PBE run on Ga₂AlSbAs₂ (I4̄m2) finished: isotropic shear modulus μ (Hill approximation) = 35.51 GPa, Hill-averaged Young's modulus = 88.05 GPa, elastic modulus C11 = 111.1 GPa, elastic modulus C12 = 19.54 GPa, elastic modulus C13 = 39.57 GPa, elastic modulus C33 = 88.22 GPa
GLLB-SC run on CuAlTe₂, 2D form finished: hole effective mass mh* harmonically averaged over directions = 0.373 m_e
r²SCAN+D4 run on Cu₂S (Pn3̄m), under biaxial strain of -3% in the (001) plane finished: computed Eg^dir = 1.380 eV [experiment: Cu2S (γ): smallest direct gap = 1.83 eV (film, 300 K, transmission and reflection)]
PBE run on TaNb₂S₆, 2D form, fixed TaNb₂Se₆ cell finished: WF = 5.47 eV
r2SCAN run on Ba₂SrTi₃O₉ (Pmm2) finished: average electron effective mass = 0.65 m_e
MACE-MPA-0 (machine-learned potential) run on LaRh₂InSb (I4mm) finished: lowest zone-center optical phonon frequency (negative if imaginary) = 69.52 cm-1
PBE run on CaZnFe4O8 (R3m), -4.5% uniaxial strain along [1-100] finished: a-axis length = 5.781 Å, c = 15.63 Å, crystallographic density Dx = 4.870 g/cm3
RPBE run on InGaAlP₃ (P3m1) finished: formation energy per atom = -0.41 eV atom⁻¹
PBEsol run on ZrSi₅C₃Ge₃ (Pm) finished: formation energy per atom = 0.19 eV atom⁻¹
PBE run on Al₂PN (P4̄m2) finished: isotropic shear modulus μ (Hill approximation) = 62.71 GPa, Hill-averaged Young's modulus = 159.9 GPa, elastic modulus C11 = 201.6 GPa, elastic modulus C12 = 63.35 GPa, elastic modulus C13 = 94.39 GPa, elastic modulus C33 = 157.2 GPa
PBEsol run on Nb₂InC MAX phase (P6₃/mmc), under biaxial strain of -0.75% in the (112̄0) plane finished: average DOS within approximately ±0.2 eV of the Fermi level = 0.437 states/eV per atom, strain energy = 2.214 meV atom⁻¹, average in-plane normal stress (+ tensile, − compressive) = -2.758 GPa
rev-vdW-DF2 run on Sn₂SSe (Pmn2₁), under biaxial strain of -2% in the (010) plane finished: computed bandgap energy = 0.29 eV
PBE run on MgZn₄O₅ (R3m) finished: formation energy per atom = -1.65 eV atom⁻¹
HSE06 run on SbGaN2 (P3m1) finished: computed bandgap energy = 0.56 eV
r2SCAN run on CuFeV₄O₁₂ (P1̄), +1% strain applied along the [100] axis finished: largest atomic spin magnetic moment = 3.727 Bohr magnetons
LDA run on Ba₂SrHfTi₂O₉ (Cmmm), under biaxial strain of +2% in the (001) plane finished: computed bandgap energy = 1.95 eV
PBEsol run on Ti2CoCu (P4/mmm) finished: average DOS within approximately ±0.2 eV of the Fermi level = 1.268 states/eV per atom, spin polarization near the Fermi level = 3.53 %, largest atomic spin magnetic moment = 0.600 Bohr magnetons
rSCAN run on Nb₂CrN₃ (P6̄m2) finished: net magnetic moment μ = 0.48 μB per atom
PBEsol run on Cd₅SeTe₄ (R3m), under biaxial strain of -3.6% in the (0001) plane finished: a-axis length = 4.374 Å, c = 57.24 Å, crystallographic density Dx = 6.047 g/cm3, ⟨dNN⟩ = 2.724 Å, shortest Cd–neighbor distance in the first coordination shell = 2.624 Å, maximum first-shell Cd–neighbour separation r_max = 2.802 Å
PET-MAD-S 1.6 (machine-learned potential) run on Cd₆SSe₅ (P3m1) finished: mean atomic volume = 28.2 Å3/atom
PET-OMat-S (machine-learned potential) run on Ag₂CuAl₉ (P4/mmm), under biaxial strain of +1.6% in the (001) plane finished: mean atomic volume = 16.5 Å3/atom
r²SCAN+D3(BJ) run on RuO4 (C2/c), -0.75% biaxial strain in the (100) plane finished: mean atomic volume = 14.4 Å3/atom
mBJ run on NiWO₄ (P2/c), AFM, alternating (001) planes finished: computed Eg^dir = 3.335 eV [experiment: NiWO4 (P2/c): smallest direct gap = 3.0 eV (nanostructure, UV-Vis-NIR absorbance)]
PBE run on Ti3Nb2CN4 (R3m), +2% uniaxial strain along [0001], other dimensions held finished: average DOS within approximately ±0.2 eV of the Fermi level = 0.358 states/eV per atom
PBE run on Mo2Re2ZnAl (Cm), +3.6% biaxial strain in the (100) plane finished: mean atomic volume = 15.5 Å3/atom
PBE+U run on LiEuGa (P63mc) finished: largest atomic spin magnetic moment = 6.780 Bohr magnetons
r2SCAN run on Ta₂Nb₃As₅ (C2/m), external pressure of 9 GPa finished: maximum first-shell Ta–neighbour separation r_max = 2.970 Å, volume change = -6.426 %
PBE run on SiC (Cm) finished: a-axis length = 12.83 Å, cell length b = 2.632 Å, c = 8.683 Å, crystallographic density Dx = 2.992 g/cm3, ⟨dNN⟩ = 1.750 Å, angle between the a and c axes of the conventional cell = 130.6 deg [experiment: SiC (6H, P63mc): density = 3210 kg/m³ (300 K)]
PBEsol run on AgCuAl (P3m1), at 3 GPa (remark: without LO-TO splitting) finished: highest phonon wavenumber at q = 0 (without LO–TO splitting) = 309 cm-1
optB88-vdW run on SnPtSe₄, 2D form finished: ionization potential = 5.78 eV
PBE+D3(BJ) run on Al₂SeS (P6̄m2), under biaxial strain of -1.5% in the (0001) plane finished: mean atomic volume = 22.4 Å3/atom
r2SCAN run on NaBiSe₂ (P4/mmm), fixed NaBiS₂ cell finished: ⟨dNN⟩ = 2.762 Å, mean bond length between the Se site and its 6 nearest neighbours = 2.835 Å